First-principles data

CuZrP2 (P4/nmm)
functional: PBEsol
formation energy: -0.9 eV/atom

Hf2ReS3Te3 (P3m1)
functional: HSE06
theoretical band gap: 0.0 eV

In2GaAlSb2P2 (P1)
functional: PBEsol
volume: 27 Å³/atom

AcScTeO6 (P312)
functional: MACE-MPA-0+D3(BJ) (machine-learned potential)
bulk modulus: 124 GPa

TaMoCo4 (F-43m)
functional: SevenNet-l3i5 (machine-learned potential)
lowest optical phonon at the zone centre (negative if imaginary): 54.47 cm⁻¹

MnCo2FeN (P4/mmm)
functional: PET-OMat-S (machine-learned potential)
volume: 10 Å³/atom

AuBiOSe (P4/nmm), on the lattice of AgBiOSe
functional: r2SCAN+D3(BJ)
mean distance to the nearest neighbour: 2.571 Å
mean distance from the Au site to its 8 nearest neighbours: 2.806 Å

γ-TaNO, -0.8% biaxial strain in the (001) plane
functional: CHGNet 0.3.0+D3(BJ) (machine-learned potential)
energy relative to the unstrained cell: 1.895 meV/atom
mean in-plane stress, positive in tension: -2.817 GPa

GaSc2In3N6 (P3m1)
functional: r2SCAN
mean electron effective mass: 0.19 m_e

SrLaCo (Cmcm)
functional: r2SCAN
theoretical band gap: 0.0 eV

K2Au2ICl3 (Cm)
functional: PET-OMAD-S (machine-learned potential)
bulk modulus: 7 GPa

HfZrSe2Te2 (Cm), +3% biaxial strain in the (100) plane
functional: r2SCAN+D3(BJ)
volume: 29 Å³/atom

VW (P4/nmm)
functional: HSE06
density of states within about 0.2 eV of the Fermi level: 0.730 states/eV per atom
mean Fermi velocity: 5.714 10⁵ m/s

B19 TiPd (Pmma), -1.2% biaxial strain in the (100) plane
functional: HSE06
volume: 15 Å³/atom
expt.: unstrained TiPd (Pm-3m): volume = 16.08 Å³/atom (diffraction)

CdZn3Se3Te (P3m1), +1.5% uniaxial strain along [11-20]
functional: SevenNet-0 (machine-learned potential)
energy relative to the unstrained cell: 0.642 meV/atom
uniaxial stress, positive in tension: 0.533 GPa

Sn2TeSe6 (P-31m)
functional: MS0
hole mass (harmonic mean over directions): 1.017 m_e

AgHgSc2Au4Si4 (Imm2)
functional: PET-MAD-S 1.6 (machine-learned potential)
shear modulus (Hill average): 32.94 GPa
Young's modulus (Hill average): 88.69 GPa
highest zone-centre vibration of the computed cell: 363.3 cm⁻¹
energy of mixing from HgScAu2Si2 and AgScAu2Si2 in the P-6m2 structure: 3.897 meV/atom
Poisson's ratio (Hill average): 0.346
longitudinal speed of sound in a polycrystal: 3.731 km/s

SrCuAs (P63/mmc)
functional: TM
volume: 22 Å³/atom

Ti2RhNi (P4/mmm)
functional: r2SCAN
volume: 14 Å³/atom

B1 AlN, at 5 GPa
functional: HSE06+BSE
refractive index at 589 nm with excitons: 2.367
expt.: AlN (P63mc) at ambient pressure: refractive index = 2.15 (at 413.3 nm)

WSi2C3 (Imm2)
functional: PBEsol
remark: without LO-TO splitting
highest zone-center phonon frequency: 759 cm-1

Ta2W3Mn (R-3m), on the lattice of Ta2V3Mn
functional: HSE06
lowest optical phonon at the zone centre (negative if imaginary): 118.2 cm⁻¹

NiZn2Si (I4/mmm), on the lattice of NiCu2Si
functional: r2SCAN+rVV10
theoretical band gap: 0.0 eV

Ba2LuZrO6 (C2/m)
functional: HSE06
density of states within about 0.2 eV of the Fermi level: 0.793 states/eV per atom

PtAu (P4/nmm), 2 + 2 superlattice
functional: HSE06
density of states within about 0.4 eV of the Fermi level: 0.611 states/eV per atom

Cd4S3Se (I4/mmm)
functional: r2SCAN
remark: without LO-TO splitting
highest zone-center phonon frequency: 250 cm-1

Cs2HfBr6 (R-3m)
functional: PBEsol
static dielectric constant: 7

Sr2AlTaO6 (Fm-3m), on the lattice of Ba2AlTaO6
functional: PBEsol
remark: without LO-TO splitting
highest zone-center phonon frequency: 785 cm-1

MoBr6 (P-31m), at 3 GPa
functional: TASK
theoretical band gap: 0.3 eV

Be5Zr (P6/mmm)
functional: LDA
volume: 10 Å³/atom

Cd4SSeTe2 (I-42m)
functional: r2SCAN+D3(BJ)-ATM
volume: 31 Å³/atom

Ca3Cd2Al (P4/mmm)
functional: r2SCAN
density of states within about 0.4 eV of the Fermi level: 0.533 states/eV per atom
highest zone-centre vibration of the computed cell: 214.2 cm⁻¹